Calculated properties

| formula | symmetry | system | method | remark | result | measured |
|---|---|---|---|---|---|---|
| Au6 Mn1 Ti1 | C2/m | - | DFT (PBEsol) | - | total magnetic moment per atom 0.54 Bohr magnetons per atom | - |
| CoPt3Ni4 | Imm2 | -1% biaxial strain in the (100) plane | hybrid DFT (HSE06) | doubtful: the cells may be in different spin or electronic states, so their differences needn't come from the stated change | N(E) within ~0.2 eV of E_F 0.295 states/eV per atom; spin polarization near E_F -39.05 %; highest spin moment of any atom 2.375 Bohr magnetons | - |
| NaNCO | R3m | - | DFT-LDA | - | atomic volume 12.9 Å³/atom | volume 13.93 Å³/atom (diffraction) |
| 6R-tantalum diselenide | - | - | HSE06+D3(BJ) | - | atomic volume 20.2 Å³/atom | TaSe2 (P63/mmc): volume 21.67 Å³/atom (diffraction) |